Task: estimate the PBE result for cubic gallium(III) antimonide (GaSb) (F-43m) (on the lattice of InSb).
Answer: shear modulus (Hill average) 19.45 GPa, Young's modulus (Hill average) 40.02 GPa, elastic constant C11 36.68 GPa, elastic constant C12 2.90 GPa, elastic constant C44 21.37 GPa and transverse speed of sound in a polycrystal 2.114 km/s
As measured, unstrained GaSb (zincblende, F-43m) has a shear modulus of 35.4 GPa (isotropic polycrystal average) and a Young's modulus of 88 GPa (isotropic polycrystal average).

Q: What does PBE give for tetragonal SnWO$_{5}$ (I4mm) (on the lattice of TiWO5)?
A: The theoretical smallest direct gap is 2.783 eV.

Task: estimate the MACE-MPA-0 (machine-learned potential) result for hexagonal yttrium monotelluride (YTe) (P-6m2) (+2.25% biaxial strain in the (0001) plane) (remark: without LO-TO splitting).
Answer: top optical phonon 131 cm-1

Task: estimate the PBEsol result for HfZrO4 (Pban).
Answer: volume 10.9 Å³/atom

Task: estimate the optB88-vdW result for tetragonal ordered NaTa$_{0.5}$Nb$_{0.5}$O$_{3}$ (P4/mmm) (remark: doubtful).
Answer: hole mass (harmonic mean over directions) 1.633 m_e

Q: What does PBEsol give for orthorhombic Pd$_{3}$Ru$_{2}$PtSi$_{3}$ (Amm2)?
A: The lattice constant a is 3.684 Å, the lattice constant b is 10.73 Å, the lattice constant c is 6.344 Å, the density is 10.61 g/cm³ and the mean distance to the nearest neighbour is 2.408 Å.

Task: estimate the r²SCAN result for tetragonal PbGeSi$_{14}$ (P-4m2).
Answer: energy of formation 0.09 eV/atom

Q: What does PBEsol give for hexagonal YHf$_{2}$Zr (P-6m2) (at 1 GPa)?
A: The volume is 23.3 Å³/atom.

Q: What does SevenNet-0 (machine-learned potential) give for rhombohedral Ru$_{3}$Co$_{2}$Ga$_{5}$ (R-3m) (+3% biaxial strain in the (0001) plane, other dimensions held)?
A: The energy relative to the unstrained cell is 26.12 meV/atom and the mean in-plane stress, positive in tension is 9.478 GPa.

Task: estimate the PBEsol result for orthorhombic BaCa$_{2}$Ti$_{3}$O$_{9}$ (Cmmm) (+1.5% biaxial strain in the (100) plane, other dimensions held).
Answer: mean distance to the nearest neighbour 2.105 Å, shortest distance from Ti to its first shell of neighbours 1.938 Å and longest distance from Ti to its first shell of neighbours 1.977 Å

Q: What does PET-OMat-S (machine-learned potential) give for trigonal ordered In$_{0.5}$Ga$_{1.5}$BiN$_{3}$ (P31m)?
A: The lowest optical phonon at the zone centre (negative if imaginary) is 67.31 cm⁻¹.

Task: estimate the r²SCAN result for MoNbRu2 (P4/mmm).
Answer: theoretical band gap 0.00 eV

Q: What does RPBE give for a nanosheet of ordered BiBr$_{0.5}$I$_{0.5}$Cl$_{2}$ (+0.5% biaxial strain in its plane) (remark: doubtful)?
A: The ionization energy is 7.31 eV.

Q: What does rev-vdW-DF2 give for 2H-tungsten(IV) telluride (+0.75% biaxial strain in the (0001) plane) (remark: doubtful)?
A: The hole mass (harmonic mean over directions) is 1.208 m_e.

Q: What does MACE-MPA-0 (machine-learned potential) give for RuCo2PtSi8 (P2/m)?
A: The shear modulus (Hill average) is 32.81 GPa, the Young's modulus (Hill average) is 92.32 GPa, the Poisson's ratio (Hill average) is 0.407, the longitudinal speed of sound in a polycrystal is 5.816 km/s, the transverse speed of sound in a polycrystal is 2.307 km/s and the elastic Debye temperature is 320.4 K.

Q: What does r2SCAN+D3(BJ) give for AuSe2NbO7 (Cmcm)?
A: The density is 6.084 g/cm³, the mean distance to the nearest neighbour is 1.818 Å, the lattice constant a is 10.40 Å, the lattice constant b is 8.062 Å, the lattice constant c is 7.289 Å and the mean distance from the Au site to its 4 nearest neighbours is 2.400 Å.

Q: What does PBE give for monoclinic CaZn$_{3}$O$_{4}$ (Pm)?
A: The energy of formation is -1.76 eV/atom.

Task: estimate the PBE result for cubic double perovskite strontium magnesium tungstate.
Answer: energy of formation -2.74 eV/atom

Q: What does MS2 give for tetragonal PbTiO$_{2}$Te (P4mm)?
A: The theoretical smallest direct gap is 0.775 eV.

Q: What does SevenNet-0 (machine-learned potential) give for monoclinic ordered NaGa$_{0.5}$Al$_{0.5}$O$_{2}$ (Pc) (remark: without LO-TO splitting)?
A: The top optical phonon is 783 cm-1.

Task: estimate the PBEsol result for Ag2Cu3Se4 (P-43m) (+0.8% biaxial strain in the (001) plane).
Answer: volume 21.1 Å³/atom

Task: estimate the PBE result for tetragonal ordered InSb$_{0.5}$P$_{0.5}$ (P-4m2) (remark: without LO-TO splitting).
Answer: top optical phonon 262 cm-1

Q: What does r2SCAN+rVV10 give for orthorhombic Cr$_{2}$OTeI$_{2}$ (Pmm2)?
A: The energy of formation is -0.74 eV/atom.

Task: estimate the PBE result for HfNiSi (F-43m).
Answer: mean electron mass 0.63 m_e

Q: What does LDA give for tetragonal Ni$_{9}$GaAl$_{2}$ (P4/mmm)?
A: The energy of formation is -0.43 eV/atom.

Q: What does PBEsol give for cubic cadmium(II) selenide (CdSe) (F-43m) (on the lattice of CdS) (remark: doubtful)?
A: The static permittivity is 10.2.
In the lab, unstrained CdSe (hexagonal, P63mc) shows a static permittivity of 10.6 (298 K).

Task: estimate the PBE+D3(BJ) result for hexagonal TiReSe$_{4}$ (P-6m2).
Answer: lattice constant a 3.395 Å, lattice constant c 12.17 Å, density 7.517 g/cm³ and mean distance to the nearest neighbour 2.535 Å

Task: estimate the PBE result for orthorhombic ordered GaP$_{0.75}$Sb$_{0.25}$ (Amm2) (+1.5% uniaxial strain along [100]).
Answer: longest distance from P to its first shell of neighbours 2.478 Å and mean transverse strain -0.332 %

Task: estimate the r²SCAN result for cubic Sr$_{2}$HfSnO$_{6}$ (Fm-3m).
Answer: theoretical band gap 4.86 eV

Task: estimate the PBEsol result for trigonal ordered Ga$_{0.5}$Al$_{0.5}$P$_{0.875}$As$_{0.125}$ (P3m1) (+1% uniaxial strain along [0001]).
Answer: mean electron mass 0.30 m_e

Task: estimate the PBEsol result for orthorhombic ordered Ba$_{0.5}$Sr$_{0.5}$ZrO$_{3}$ (Amm2) (+1% uniaxial strain along [001], other dimensions held) (remark: doubtful).
Answer: hole mass (harmonic mean over directions) 1.353 m_e

Q: What does HSE06@PBE give for demicheleite-(Cl) (bismuth thiochloride) (+4.5% uniaxial strain along [001], other dimensions held)?
A: The theoretical band gap is 2.55 eV.
In experiments on unstrained BiSCl (Pnma), the band gap is 1.9 eV (powder).